CuSn3 in P4/mmm / PBEsol / calculated electronic band gap 0.00 eV
hexagonal ordered MoAs₀.₅P₀.₅ in P-6m2, hexagonal / r2SCAN (remark: without LO-TO splitting) / highest phonon wavenumber at q = 0 (without LO–TO splitting) 415 cm-1
NaCl-type HfC, at 8 GPa / PBE (remark: without LO-TO splitting) / highest phonon wavenumber at q = 0 (without LO–TO splitting) 455 cm-1
Hf2TaC2N in P-3m1 / r2SCAN / frequency of the lowest Γ-point optical mode (negative values denote imaginary frequencies) 101.2 cm-1
cubic BAs, -1.2% biaxial strain in the (110) plane / MACE-MPA-0 (machine-learned potential) / E(ε) − E(0) 4.028 meV per atom / average in-plane stress (σxx + σyy)/2 (tensile > 0) -3.946 GPa
tetragonal GaBAs₂ in P-4m2, tetragonal / PBEsol / Debye temperature from elastic wave velocities 445.7 K
tetragonal B₂NP in P-4m2, tetragonal, +1% uniaxial strain along [001] / r2SCAN / E(ε) − E(0) 1.221 meV per atom / longitudinal stress in uniaxial tension (+) or compression (−) 4.787 GPa
rhombohedral ordered In₀.₅Sc₀.₅N in R3m, rhombohedral / PBEsol / orientationally averaged effective hole mass (harmonic average) 0.930 mₑ / shear modulus (VRH average) 45.89 GPa / Young's modulus E in the Hill approximation 124.3 GPa / elastic tensor component C11 230.7 GPa / elastic tensor component C12 114.2 GPa
rock-salt BaS in Fm-3m, +1.5% biaxial strain in the (111) plane / PBE0 / calculated electronic band gap 3.87 eV [experiment: unstrained BaS (NaCl type, Fm-3m): band gap 3.81 eV (single crystal, 2 K, indirect, X conduction band to Γ valence band)]
rock-salt SrO / PET-OMat-S (machine-learned potential) / mean atomic volume 17.6 Å^3/atom [experiment: volume 17.19 Å³/atom (298 K, diffraction)]
tetragonal Ti₂RuAl in P4/mmm, tetragonal / PBEsol / electronic DOS in a window of about ±0.2 eV centered on the Fermi energy 0.969 states/eV per atom / avg. Fermi velocity vF 2.236 10⁵ m/s / shear modulus (VRH average) 53.73 GPa / Young's modulus E in the Hill approximation 145.0 GPa / elastic tensor component C11 226.5 GPa / elastic tensor component C12 125.9 GPa
antifluorite Rb2Se in Fm-3m / AM05 / mean atomic volume 43.5 Å^3/atom [experiment: volume 42.97 Å³/atom (diffraction)]